DFT results

* monoclinic Ca2Co2Ge2C (C2/m): PBEsol heat of formation -0.46 eV atom⁻¹
* Zn4SnGeO8 (F-43m): LDA (remark: doubtful: it includes the strain energy of another functional's geometry) heat of formation -1.75 eV atom⁻¹
* AuCu6Zn (P4/mmm): TPSS (remark: doubtful: it includes the strain energy of another functional's geometry) heat of formation -0.05 eV atom⁻¹
* trigonal ordered Mg0.5Hg0.5S0.75Se0.25 (P3m1): PBEsol heat of formation -0.78 eV atom⁻¹
* ZnHg2Te3 (I212121): PBEsol heat of formation -0.14 eV atom⁻¹
* orthorhombic BaCaSnBi (Pmmm): r2SCAN+SOC heat of formation -0.72 eV atom⁻¹
* tetragonal PdCo8 (I4/mmm): vdW-DF2 heat of formation 0.05 eV atom⁻¹
* tetragonal Au4BP (P4/mmm): LDA heat of formation 0.42 eV atom⁻¹
* tetragonal Zr3Ni2Ga (P4/mmm): PET-OMat-S (machine-learned potential) heat of formation -0.41 eV atom⁻¹
* Pb3Sn2S5 (R-3m): PBEsol heat of formation -0.52 eV atom⁻¹
* tetragonal ordered In0.4Ga0.2Al0.4Sb (I-4m2): AM05 (remark: doubtful: it includes the strain energy of another functional's geometry) heat of formation -0.09 eV atom⁻¹
* MgPb2SSe2 (P-3m1): optB88-vdW heat of formation -0.93 eV atom⁻¹
* monoclinic Zn2Ge2Bi3As (C2): PBEsol heat of formation 0.12 eV atom⁻¹
* trigonal In2B2PSb3 (P3m1): HSE06 heat of formation 0.25 eV atom⁻¹
* TlMgZnBO3Br2 (R3): SevenNet-l3i5 (machine-learned potential) heat of formation -1.85 eV atom⁻¹
* triclinic ordered Sr3Al2As2.5P1.5 (P1): PBEsol heat of formation -0.99 eV atom⁻¹
* rhombohedral Ga5N4 (R-3m): vdW-DF3-opt1 heat of formation -0.11 eV atom⁻¹
* D019 WIr3: LAK (remark: doubtful: it includes the strain energy of another functional's geometry) heat of formation -0.35 eV atom⁻¹
* orthorhombic TaTi2N3 (Amm2): BLYP (remark: doubtful: it includes the strain energy of another functional's geometry) heat of formation -1.42 eV atom⁻¹
* monoclinic Rh3PtGa2 (P2/m): LDA (remark: doubtful: it includes the strain energy of another functional's geometry) heat of formation -0.48 eV atom⁻¹
* rhombohedral Cd7Se5Te2 (R-3m): r2SCAN heat of formation -0.57 eV atom⁻¹
* rhombohedral CaHfO3 (calcium hafnium oxide) (R-3): r2SCAN+D3(BJ) heat of formation -3.67 eV atom⁻¹ [expt.: CaHfO3 (Pnma): formation enthalpy = -433 kcal/mol, or -3.755 eV/atom (298 K)]
* Li4CaN2 (I41/amd): PBEsol+D3 heat of formation -0.77 eV atom⁻¹
* cubic Cu3SbS4 (P-43m): SevenNet-0 (machine-learned potential) heat of formation -0.24 eV atom⁻¹ [expt.: Cu3SbS4 (I-42m): formation enthalpy = -248 kJ/mol, or -0.321 eV/atom (powder, 298 K, EMF)]